In3GaSbP3 (R3m), neutral Sb-on-Ga antisite, 32-atom cell, from the pure elements / PET-MAD-S 1.6 (machine-learned potential) / ΔE_f: 2.12 eV
TiAl3 (Cmmm, orthorhombic), neutral Al antisite on the Ti site, 36-atom simulation cell / rev-vdW-DF2 / DOS within ~0.4 eV of E_F: 0.545 states/eV per atom
TiMo (Cmmm, orthorhombic), (010) face, 11.7 Å thick / r²SCAN+SOC / work function: 4.68 eV
Ni2Cu3Ag (Amm2, orthorhombic) / r²SCAN+rVV10 (remark: doubtful) / DOS within ~0.4 eV of E_F: 0.690 states/eV per atom
LaYO3 (P-3m1, trigonal), Sr at the La position, site fraction 1/6 / r2SCAN / cell length a: 3.818 Å / unit-cell parameter c: 11.99 Å / average distance from the dopant site to its 7 nearest neighbors: 2.687 Å / relative change in volume per atom: 1.164 %
Hf2Au (I4/mmm, tetragonal) / PBEsol / cell volume per atom: 19.8 Å³ per atom; vs observed: volume = 20.19 Å³/atom (diffraction)
MnFe3 (P4/mmm, tetragonal), +1% biaxial strain in the (001) plane / PBEsol (remark: doubtful) / DOS within ~0.4 eV of E_F: 1.587 states/eV per atom
CaMgF4 (Cmmm, orthorhombic), Sb at the Mg position, site fraction 1/4 / LAK / net magnetic moment of the simulation cell (spin only): 1 Bohr magnetons / maximum atom-resolved spin moment: 0.360 Bohr magnetons
NaLiNb2O6 (R3, rhombohedral), F at the O position (4-fold site), site fraction 1/24 / r2SCAN / energy of substitution: 0.05 eV
InN, (11-20) face, 7.1 Å thick / PBEsol / average nearest-neighbour interatomic distance: 2.096 Å / film thickness (nucleus to nucleus): 5.397 Å / shortest interatomic distance: 2.060 Å
Rh, (001) face, 15.2 Å thick / PET-MAD-S 1.6 (machine-learned potential) / surface formation energy: 2.61 J/m^2
LaAl2GaO6 (R3, rhombohedral) / PBE0 / theoretical band gap E_g: 6.46 eV
C14 HfAl2 (P63/mmc), (10-10) surface, 13.6 Å film / PBEsol / DOS within ~0.2 eV of E_F: 0.469 states/eV per atom
SnGe3 (Pmn21), neutral Sn interstitial, 32-atom cell / r2SCAN / theoretical gap between the highest occupied and lowest unoccupied levels: 0.000 eV
PdCrSb2, (10-10)-cut slab, thickness ~7 Å, Si replacing the outermost Sb atoms / AM05 / work function: 4.29 eV
HfZr2N3 (Immm, orthorhombic), (001) face, 9.6 Å thick / PBE / DOS within ~0.2 eV of E_F: 0.354 states/eV per atom
ordered Cd0.5Zn0.5O (Pmc2_1, orthorhombic) / HSE06 / theoretical band gap E_g: 1.53 eV
Co9S8 (I4/mmm, tetragonal) / PBE / cell length a: 6.923 Å / unit-cell parameter c: 9.791 Å
ordered SbSn0.75Ge1.25 (P2, monoclinic) / PBE / heat of formation: 0.17 eV atom⁻¹
fluorite HfO2 / MACE-MPA-0 (machine-learned potential) / cell volume per atom: 10.9 Å³ per atom; vs observed: volume = 11.15 Å³/atom (diffraction)
Au2InGa2 (P6_3/mmc, hexagonal) / PBE / DOS within ~0.4 eV of E_F: 0.370 states/eV per atom
LiBaBi (P-62m, hexagonal), (10-10) face, 7.3 Å thick / PBE / surface formation energy: 0.54 J/m^2
YAlO3 (R-3c), (11-20) surface, 5.3 Å film / PBEsol / average nearest-neighbour interatomic distance: 1.911 Å / film thickness (nucleus to nucleus): 4.453 Å / shortest interatomic distance: 1.803 Å
SnGeSi (P3m1, trigonal) / r²SCAN+SOC / DOS within ~0.4 eV of E_F: 0.045 states/eV per atom
NiCu4 (C2/m, monoclinic), (100) face, 10.7 Å thick / LDA (VWN) / DOS within ~0.2 eV of E_F: 0.482 states/eV per atom
In6AlAs4Sb3 (Imm2, orthorhombic), Si at the As position (site 2 of 4), dopant: Si, 12.5% / PBE / theoretical gap between the highest occupied and lowest unoccupied levels: 0.000 eV
Ti2SiGe (Pmmm), Zn substituting for Si, 1 in 8 / LDA / DOS within ~0.4 eV of E_F: 0.630 states/eV per atom
ordered GeSe0.5S0.5, 2D slab / PBE / VBM depth below vacuum: 4.67 eV
ordered Ge0.9375Si0.0625 (P3m1, trigonal), neutral Ge vacancy (site 10 of 15), 48-atom simulation cell / PBE / average nearest-neighbor outward relaxation at the defect site: -0.364 Å / maximum displacement of a host atom from its unrelaxed position: 0.377 Å
Na2Au (I4/mcm, tetragonal) / LDA / cell length a: 7.111 Å / unit-cell parameter c: 5.484 Å / volumetric mass density: 5.819 g/cm^3 / average nearest-neighbour interatomic distance: 2.893 Å / shortest interatomic distance: 2.742 Å; vs observed: a = 7.417, c = 5.522 Å (CuAl2 type)
BaNb3O6 (R3m, rhombohedral), Ta at the Nb position, site fraction 1/9 / r2SCAN (remark: doubtful: it includes the strain energy of another functional's geometry) / energy of substitution: -0.06 eV
Ge2Sb2Te5 (Cm, monoclinic) / PBEsol / cell length a: 13.32 Å / lattice parameter b: 5.996 Å / unit-cell parameter c: 9.415 Å / volumetric mass density: 6.380 g/cm^3 / average nearest-neighbour interatomic distance: 2.845 Å / conventional-cell β: 134.7 degrees; vs observed: Ge2Sb2Te5 (phase not stated): density = 6.15 g/cm³ (approximate)